When ε-tantalum nitride (P-62m) is calculated with DFT-PBEsol, the cell volume per atom is 11.2 Å³/atom. Experiment gives TaN (P-62m) a volume of 11.34 Å³/atom (diffraction).

When EuGe2-type barium disilicide (ε_biax = -4.5% in the (0001) plane) is calculated with DFT-PBE, the cell volume per atom is 24.1 Å³/atom. In experiments on unstrained BaSi2 (P-3m1), the volume is 25.20 Å³/atom (diffraction).

We ran PET-MAD-S 1.6+D3(BJ) (machine-learned potential) on cubic perovskite cesium calcium chloride (ε_biax = -1.5% in the (110) plane) and found that its cell volume per atom is 30.4 Å³/atom.

We ran PET-OMAD-S (machine-learned potential) on ordered CsAuBr1.5Cl1.5 (Fmm2) and found that its cell volume per atom is 30.8 Å³/atom.

When β-GaAlO3 is calculated with DFT-PBEsol, the cell volume per atom is 10.1 Å³/atom.

When Fe3Ag intermetallic (Pm-3m) is calculated with DFT (LDA), the cell volume per atom is 12.0 Å³/atom.

We ran DFT-PBE on FeIr2Ni (P4/mmm) and found that its cell volume per atom is 13.0 Å³/atom.

When ilmenite-type sodium niobate is calculated with DFT-PBEsol, the cell volume per atom is 12.9 Å³/atom. Experimentally, it has a volume of 12.83 Å³/atom (diffraction).

We ran PBE+D3(BJ) on ordered Cd0.5Hg0.5Se0.5Te0.5 (P3m1) (ε_biax = -1% in the (0001) plane) and found that its cell volume per atom is 32.0 Å³/atom.

We ran SevenNet-0 (machine-learned potential) on Sr2TeO5 (C2/c) and found that its cell volume per atom is 14.8 Å³/atom.

When Si4C3Ge (Amm2) is calculated with rev-vdW-DF2, the cell volume per atom is 12.8 Å³/atom.

We ran DFT (r2SCAN) on the barium zirconium tin oxide Ba2ZrSnO6 (P4/mmm) (optimized at 8 GPa from an Amm2 starting geometry) and found that its cell volume per atom is 13.8 Å³/atom.

We ran DFT-PBE on ordered Hf0.25Zr0.75Se2 (Pmm2) and found that its cell volume per atom is 24.2 Å³/atom.

When CrTaO4 (Cmmm) is calculated with DFT-PBE, the cell volume per atom is 11.1 Å³/atom.

We ran DFT-PBE on Er2Cr15Al2 intermetallic (R-3m) and found that its cell volume per atom is 13.7 Å³/atom.

When the zirconium niobium carbide Zr2NbC3 (Immm) is calculated with DFT-PBE, the cell volume per atom is 12.4 Å³/atom.